Simulation summary

Crystal  Space group  System  measured  Method  Remark  Result
Nb8Cu2AlIn  No. 89  -  -  MACE-MPA-0 (machine-learned potential)  -  transverse wave speed c_T in a polycrystalline solid 2.054 km/s; Θ_D (elastic) 266.5 K
NaPbTlBr6  No. 149  -  -  SevenNet-l3i5+D3(BJ) (machine-learned potential)  -  bulk modulus K 21 GPa
TiIn3N4  No. 6  -  -  GFN1-xTB (tight binding)  -  Voigt–Reuss–Hill shear modulus 29.66 GPa; VRH Young's modulus 80.00 GPa; VRH Poisson's ratio 0.348; polycrystalline longitudinal elastic wave velocity v_l 4.503 km/s; transverse wave speed c_T in a polycrystalline solid 2.172 km/s; Θ_D (elastic) 296.0 K
Ba2SrV2O8  No. 166  -  -  OFR2  doubtful: the cell and its end members may not have kept one structure  energy relative to the composition-weighted average of Ba3V2O8 and Sr3V2O8 in their R-3m forms 15.41 meV atom⁻¹
ordered Ba0.5Ca0.5S  No. 166  +1.6% biaxial (0001) strain at constant perpendicular cell length  -  DFT (PBEsol)  -  strain-induced change in total energy 4.587 meV atom⁻¹; half-trace of the in-plane stress tensor (compression negative) 1.764 GPa
Cu2ZnPbTe4  I-42m  -  -  DFT-LDA  -  density of states within about 0.2 eV of the Fermi energy 0.317 states/eV per atom
fct CoPt  -  -  ordered moment 1.7 μB (for Co, on a powder)  DFT (r2SCAN)  -  density of states within about 0.2 eV of the Fermi energy 0.756 states/eV per atom; Fermi-surface average of v_F 4.587 10⁵ m/s; spin polarisation in the vicinity of the Fermi level -61.32 %; maximum atom-resolved spin moment 2.159 μ_B
CuIn3Sb2S2  No. 115  -  -  hybrid DFT (HSE06)  -  bulk modulus K 52 GPa
ordered W0.5Mo0.5Pt  No. 25  -  -  AM05  -  density of states within about 0.2 eV of the Fermi energy 0.721 states/eV per atom; Fermi-surface average of v_F 3.665 10⁵ m/s
InAl4P3As2  No. 119  -  -  DFT (r2SCAN)  -  min. optical phonon freq. at Γ (imag. as negative) 59.41 cm⁻¹
InRh2Si  No. 123  -  -  DFT (PBEsol)  -  density of states within about 0.2 eV of the Fermi energy 0.323 states/eV per atom; Fermi-surface average of v_F 5.640 10⁵ m/s; Voigt–Reuss–Hill shear modulus 58.68 GPa; VRH Young's modulus 159.8 GPa; elastic stiffness constant C11 350.9 GPa; elastic stiffness constant C12 116.0 GPa
Au2In  No. 63  in the unit cell of Li2In  -  PBEsol+SOC  -  density of states within about 0.2 eV of the Fermi energy 0.267 states/eV per atom
Ta2CrMn2Co  No. 12  -  -  PET-OMat-S (machine-learned potential)  -  ΔH_f -0.23 eV per atom
In4Al3P6As  R3m  -  -  PET-OMAD-S (machine-learned potential)  -  min. optical phonon freq. at Γ (imag. as negative) 32.81 cm⁻¹
Au5Al  No. 65  -  -  MACE-MPA-0 (machine-learned potential)  -  ΔH_f -0.15 eV per atom
Li4SrSb2  No. 166  -  -  DFT (PBEsol)  -  direction-averaged n(0) 3.097